DFT results

Calculations on aluminum selenide (Al2Se3) (Cc, no. 9) with HSE yield a cell volume per atom of 25 Å^3/atom. In experiments on it, the volume is 24.63 Å³/atom (diffraction).
With r²SCAN, we obtain for CdGeN2 (P41212, no. 92) a cell volume per atom of 13 Å^3/atom.
Calculations on strontium mercury titanium oxide (Sr5Hg7Ti12O36) (Imm2, no. 44) with r²SCAN yield a cell volume per atom of 12 Å^3/atom.
With r2SCAN+D4, we obtain for SiNCl (Pmmn) a cell volume per atom of 16 Å^3/atom.
Calculations on Sr2SnTe3 (Imm2) with r²SCAN yield a cell volume per atom of 37 Å^3/atom.
With r²SCAN, we obtain for chalcopyrite MgGeAs2 a cell volume per atom of 25 Å^3/atom.
With r²SCAN, we obtain for potassium vanadium tungsten oxide (KVWO6) (Cc, no. 9) a cell volume per atom of 15 Å^3/atom.
With r2SCAN+rVV10, we obtain for rubidium barium oxide (Rb2BaO2) (P-3m1, no. 164) a cell volume per atom of 24 Å^3/atom.
Calculations on cerium chromium fluoride (CeCrF6) (R-3, no. 148) with r2SCAN+U yield a cell volume per atom of 12 Å^3/atom.
With r²SCAN, we obtain for Li2MgGeS4 (P-42m) a cell volume per atom of 27 Å^3/atom.
With r²SCAN, we obtain for neodymium titanium oxide (Nd2Ti3O9) (C2/m, no. 12) a cell volume per atom of 12 Å^3/atom.
With r2SCAN+rVV10, we obtain for calcium mercury chloride (CaHg6Cl8) (R-3, no. 148) a cell volume per atom of 33 Å^3/atom.